DFT results

Ge1 Si3 [R3m] by r2SCAN+rVV10 => calculated band gap 0.7 eV
Co1 Cu4 [P-1] by DFT (PBE) => net magnetic moment 0.0 μB/atom
Al1 As1 Ga1 Sb1 [P3m1], external pressure of 1 GPa by DFT (PBEsol) => change in volume -1.571 %
CsCuCl3 [C2221], +1% biaxial strain in the (001) plane by BLYP+D3 => volume 29 Å³/atom; vs lab value: unstrained CsCuCl3 (P6122): volume 26.94 Å³/atom (diffraction)
B1 Nb1 Ru1 [P-62m] by PET-OMat-S (machine-learned potential) => lowest optical phonon at the zone centre (negative if imaginary) 156.5 cm⁻¹
Li1 Mo3 S6 [P-3m1], external pressure of 3 GPa by DFT (PBEsol) => density of states within about 0.2 eV of the Fermi level 0.532 states/eV per atom
bcc Fe [Im-3m], at 6 GPa by PET-OMat-S (machine-learned potential) => volume 11 Å³/atom; vs lab value: Fe (Im-3m) at ambient pressure: volume 11.78 Å³/atom (298 K, diffraction)
Pd3Co3GeSi2 [P-6], spins alternating (0001) planes by DFT (PBEsol) => calculated band gap 0.0 eV
As3 In1 Y2 [P-6m2] by DFT (PBE) => density of states within about 0.2 eV of the Fermi level 0.213 states/eV per atom
Nb1 O8 Ti1 V2 [Cmmm], -1.5% [100] uniaxial strain by DFT (PBE) => lattice constant a 6.480 Å, lattice constant b 6.609 Å, lattice constant c 5.966 Å, density 4.817 g/cm³, mean distance to the nearest neighbour 1.958 Å, shortest distance from O to its first shell of neighbours 1.922 Å
Ag2 Au1 Ir1 Lu4 [R-3m], -2.4% [0001] uniaxial strain by DFT (PBEsol) => lattice constant a 4.895 Å, lattice constant c 23.19 Å, density 13.51 g/cm³, mean distance to the nearest neighbour 2.855 Å, shortest distance from Ag to its first shell of neighbours 2.872 Å, longest distance from Ag to its first shell of neighbours 3.453 Å
Hf4PtZn [C2/m] by DFT (PBEsol) => volume 19 Å³/atom